Simulation summary

With r²SCAN, we obtain for Sr2Ca(PO4)2 [R-3m, No. 166] a cell volume per atom of 12.4 Å³/atom. Calculations on Y(SeO4)F [C2/m, No. 12] with r²SCAN yield a cell volume per atom of 14.7 Å³/atom. Calculations on Ba3ThSe7 [Imm2, No. 44] with r2SCAN+rVV10 yield a cell volume per atom of 31.5 Å³/atom. With r2SCAN+rVV10, we obtain for TeO2 [Pmc21] a cell volume per atom of 15.1 Å³/atom. As measured, TeO2 (P41212) has a volume of 14.70 Å³/atom (diffraction). With r2SCAN+U, we obtain for FeGaF6 [R-3, No. 148] a cell volume per atom of 12.1 Å³/atom. Calculations on Lu2FeS4 [Fd-3m] with r²SCAN yield a cell volume per atom of 22.5 Å³/atom. When Lu2FeS4 (Fd-3m) is measured, the volume is 22.54 Å³/atom (diffraction). With r²SCAN, we obtain for Ca(PF6)F [P-1] a cell volume per atom of 11.8 Å³/atom. Calculations on Ba3VO5 [P4/ncc, No. 130] with r2SCAN+U yield a cell volume per atom of 17.6 Å³/atom.